Simulation summary

Task: estimate the HSE result for RuMnBaH₆ (Cc, monoclinic).
Answer: calculated band gap 2.46 eV

Task: estimate the r²SCAN result for NbBO₄ (I4₁/a, tetragonal).
Answer: calculated band gap 2.92 eV

Q: What does r²SCAN give for OsInO₄ (P2/c, monoclinic)?
A: The calculated band gap is 0.88 eV.

Q: What does HSE give for La3AcAl4O12 (Cmmm)?
A: The calculated band gap is 5.08 eV.

Q: What does r²SCAN+rVV10 give for RuSc₂FeTe₆ (Pm, monoclinic)?
A: The calculated band gap is 0.00 eV.

Q: What does r²SCAN give for Co₃Mg₃Sc₂ (P4/mmm, tetragonal)?
A: The calculated band gap is 0.00 eV.

In experiments on HfO2 (amorphous), the band gap is 5.7 eV (electron energy loss spectroscopy).
Task: estimate the HSE result for HfO₂ (Pa3̄, cubic).
Answer: calculated band gap 5.54 eV

Task: estimate the r²SCAN result for Ba₂PF (Pca2₁, orthorhombic).
Answer: calculated band gap 1.73 eV

Task: estimate the r²SCAN+rVV10 result for MnGeS₃ (P1̄, triclinic).
Answer: calculated band gap 1.55 eV

Task: estimate the r²SCAN result for PbTcNa₂ (P4/nmm, tetragonal).
Answer: calculated band gap 0.00 eV

In experiments on MgTe (F-43m), the band gap is 3.5 eV (quoted in the Experimental column of Table 1).
Q: What does r²SCAN+rVV10 give for MgTe (F-43m)?
A: The calculated band gap is 3.10 eV.

Q: What does r²SCAN+rVV10 give for AlSiNSeF2 (C2)?
A: The calculated band gap is 2.92 eV.

Task: estimate the HSE result for BiB₄N₄ (P3̄, trigonal).
Answer: calculated band gap 0.00 eV

Task: estimate the HSE result for W₂V₂CaSrBa₂O₁₂ (R3̄, rhombohedral).
Answer: calculated band gap 1.29 eV

Q: What does HSE give for Sc₂CaO₄ (P6̄, hexagonal)?
A: The calculated band gap is 4.78 eV.

Q: What does HSE give for Ag₂SrAs₂O₇ (C2, monoclinic)?
A: The calculated band gap is 3.16 eV.

Q: What does HSE give for WSi2B2 (Aea2)?
A: The calculated band gap is 1.47 eV.

Q: What does HSE give for Be₄LiP₃ (I4mm, tetragonal)?
A: The calculated band gap is 1.12 eV.

Task: estimate the r²SCANh result for W₄O₁₁I₂ (C2/c, monoclinic).
Answer: calculated band gap 0.88 eV

Q: What does r²SCAN+rVV10 give for In3As4Br9 (R3m)?
A: The calculated band gap is 1.34 eV.

When AlPO4 (phase not stated) is measured, the optical gap is 8.1 eV.
Q: What does HSE give for AlPO4 (P-6)?
A: The calculated band gap is 6.06 eV.

Q: What does r²SCAN+U give for Mn₂CuSrO₅ (P2₁/m, monoclinic)?
A: The calculated band gap is 1.21 eV.

Task: estimate the G0W0 with spin-orbit coupling result for VBiBaO₅ (Cm, monoclinic).
Answer: calculated band gap 4.21 eV

Q: What does r²SCAN give for Hf₂CoLaN₄ (P2/c, monoclinic) (spin-paired calculation)?
A: The calculated band gap is 0.00 eV.

Task: estimate the r²SCAN result for GaCu₃O₃ (R3̄m, rhombohedral).
Answer: calculated band gap 0.00 eV

Task: estimate the r²SCAN result for Lu2Zn2O5 (P63/mmc).
Answer: calculated band gap 2.19 eV

Q: What does HSE give for InFe₃O₆ (Pc, monoclinic)?
A: The calculated band gap is 3.49 eV.

Task: estimate the HSE result for V₂MgO₆ (Cmce, orthorhombic).
Answer: calculated band gap 4.33 eV

Task: estimate the r²SCAN result for TcMg₂O₄ (Imm2, orthorhombic).
Answer: calculated band gap 1.73 eV

In experiments on InAgS2 (chalcopyrite, I-42d), the band gap is 1.87 eV (direct).
Task: estimate the GW (G₀W₀@r²SCAN) result for InAgS₂ (Fd3̄m, cubic).
Answer: calculated band gap 0.60 eV

Q: What does r²SCAN+rVV10 give for ordered AlAs₀.₈P₀.₂ (P2₁, monoclinic)?
A: The calculated band gap is 2.11 eV.

Task: estimate the r²SCAN result for Nb₄Li₃Na₁₂O₁₆ (I4̄3m, cubic).
Answer: calculated band gap 0.23 eV